Simulation summary

Calculations on Zn5MgO6 [Cm] (temperature: 300, bands: hse06, carriers: electrons, doping: 19) with strained cells' levels (r2SCAN, without spin-orbit coupling) yield a conduction-band deformation potential of 3.5 eV. Calculations on NbCeSrKO6 [F-43m] with r2SCAN+rVV10 yield an atomic volume of 14.8 Å³ per atom. Calculations on LaI2 [I4/mmm] with r2SCAN+rVV10 yield an atomic volume of 36.1 Å³ per atom. Experiment gives LaI2 (I4/mmm) a volume of 35.81 Å³/atom (diffraction). Calculations on Hg4Cs11Te4F11 [R3m] with rev-vdW-DF2 yield an E_f of -2.03 eV per atom. Calculations on RuV2Si [F-43m] with r2SCAN, from the optical spectrum yield a plasma frequency of the conduction electrons of 3.34 eV. Calculations on SmTaO4 (samarium tantalate) [P21/c] with DFT (r2SCAN) (remark: 4f moments left out) yield a net magnetization of 0.00 μB/atom. Calculations on BaHgPb [P63/mmc] with r2SCAN+rVV10 yield an energy width of the hyperbolic regime of 0.00 eV, a C* (CIE L*C*h) of 7, a CIE 1976 lightness (L*) of 76, a CIE a* of 5, a CIELAB b* of 4 and a solar absorptivity of a planar surface of 46 %. Calculations on ZnCrO4 (zinc chromate) [Cmcm] with r2SCAN, of the electrons alone yield a birefringence of 0.216 and a RI of 2.123. Calculations on Pb4In4Ba [I4/mmm] with r2SCAN, from the optical spectrum yield a plasma frequency of the conduction electrons of 5.21 eV. With r2SCAN, averaged at 300 K, we obtain for CsCl-type cesium hydride [Pm-3m] an average hole effective mass of 0.58 m_0. With DFT-PBEsol, we obtain for TaRu3C [Pm-3m] an E_f of -0.10 eV per atom. Calculations on ReV2Si6 [C222] with DFT (r2SCAN) yield a theoretical band gap of 0.00 eV. Calculations on Hg2Si2O5 [C2] with hybrid DFT (HSE06) yield a theoretical band gap of 4.62 eV. With DFT (r2SCAN), we obtain for MoTiLi2Si4 [P4/mmm] a calculated density of 4.31 g/cm³, a formation energy with respect to competing phases of 188 meV atom⁻¹, an E_coh of 4.31 eV per atom and a DOS at the Fermi level of 0.20 per eV per atom. With DFT (r2SCAN), we obtain for TcThBN [P4/nmm] (remark: the magnetic order is undecided) a max. atomic moment of 0.35 μ_B, a magnetic polarization J of 0.09 T, an abs(P(E_F)) of 18 % and a FM stabilisation energy against the most favourable competing order of -0.9 meV per magnetic atom. Calculations on Cr2BiRbO8 [C2/m] with r2SCAN+rVV10 yield a theoretical band gap of 1.84 eV. Calculations on calcite-type indium borate with hybrid DFT (HSE06) yield a theoretical band gap of 4.79 eV. Experimentally, it has a band gap of 5.4 eV (powder). Calculations on Ca3(PO4)2 [R-3m] with HSE06, on the structure from r2SCAN yield an ε_∞ (HSE06) of 2.93. With DFT-PBEsol, we obtain for La6CuZn [P4/mmm] an E_f of -0.09 eV per atom. Calculations on Na2InNbS4 [I-42m] with hybrid DFT (HSE06) yield a theoretical band gap of 2.01 eV. With r2SCAN+rVV10, we obtain for In2RhLi [Fm-3m] an atomic volume of 16.7 Å³ per atom. Calculations on Ta2SrN4 [P2/c] with r2SCAN+rVV10 yield an atomic volume of 14.6 Å³ per atom. With DFT (r2SCAN), we obtain for CdCu4Yb [F-43m] an E_f of -0.21 eV per atom. With r2SCAN+D4, we obtain for ZrCu2Cl6 [P-3] an atomic volume of 23.0 Å³ per atom.